Lattice constant c, by material and method

U2Ru2Sn (P4/mbm)
- calculated, r2SCAN: 3.465 Å
- experiment: 3.558 Å (X-ray diffraction)

stannite Cu2HgGeS4 (I-42m)
- calculated, HSE06: 10.6 Å
- calculated, PBEsol: 10.46 Å
- calculated, r2SCAN: 10.49 Å
- experiment: 10.55 Å (stannite, 300 K)
- experiment: 10.532 Å (powder X-ray diffraction)
- experiment: 10.543 Å (stannite, 300 K)
- experiment: 10.542 Å (diffraction)

KCdCO3F (P-6c2)
- calculated, r2SCAN: 8.9 Å
- experiment: 8.846 Å

RbTiBr3 (P63/mmc)
- calculated, PBEsol: 5.776 Å
- experiment: 6.316 Å (experimental cell quoted from ICSD 154257)

Y2Co12P7 (P-6)
- calculated, r2SCAN: 3.633 Å
- experiment: 3.609 Å (powder X-ray diffraction)

FeGa3 (P42/mnm)
- calculated, LDA: 6.395 Å
- calculated, HSE06: 6.46 Å
- calculated, PBE0: 6.455 Å
- calculated, PBE: 6.573 Å
- calculated, PBEsol: 6.465 Å
- experiment: 6.557 Å (powder X-ray diffraction with Si internal standard)
- experiment: 6.559 Å (Guinier X-ray powder diffraction)
- experiment: 6.56 Å (tetragonal, powder XRD)
- experiment: 6.546 Å (1.5 K, neutron powder diffraction)

CaZn2Al2 (I4/mmm)
- calculated, r2SCAN: 11.25 Å
- experiment: 11.671 Å

ZrFe4Al8 (I4/mmm)
- calculated, PBE: 4.98 Å
- calculated, PBEsol: 4.932 Å
- experiment: 5.015 Å

ThZn4 (I4/mmm)
- calculated, r2SCAN: 10.16 Å
- experiment: 10.395 Å (body-centred tetragonal)
- experiment: 10.309 Å (body-centred tetragonal)
- experiment: 10.4 Å (diffraction)

MoSi2-type Hf2Cu (I4/mmm)
- calculated, RPBE: 11.31 Å
- calculated, PBE: 11.18 Å
- calculated, r2SCAN: 11.13 Å
- calculated, rVV10: 11.2 Å
- calculated, optB86b-vdW: 11.06 Å
- experiment: 11.153 Å (C11b)
- experiment: 11.133 Å (diffraction)
- experiment: 11.133 Å (MoSi2 type)

CeCoSi (P4/nmm)
- calculated, PBEsol: 6.685 Å
- experiment: 6.978 Å (tetragonal CeFeSi type, powder X-ray diffraction)

CeCuOTe (P4/nmm)
- calculated, PBEsol: 9.213 Å
- experiment: 9.309 Å (single crystal, 153 K, single-crystal X-ray diffraction)

TlTe (I4/mcm)
- calculated, r2SCAN: 6.179 Å
- calculated, PBE: 6.2 Å
- experiment: 6.158 Å (tetragonal)

C14 PuOs2
- calculated, PBEsol: 8.593 Å
- experiment: 8.683 Å (MgZn2 type)
- experiment: 8.665 Å (MgZn2 type)

HAl5O8 (P63mc)
- calculated, r2SCAN: 8.762 Å
- experiment: 8.761 Å (tohdite, powder)
- experiment: 8.772 Å (299 K, neutron powder diffraction)

Mg17La2 (P63/mmc)
- calculated, PBE: 10.15 Å
- experiment: 10.27 Å (Ni17Th2 type)
- experiment: 10.24 Å (Th2Ni17 type)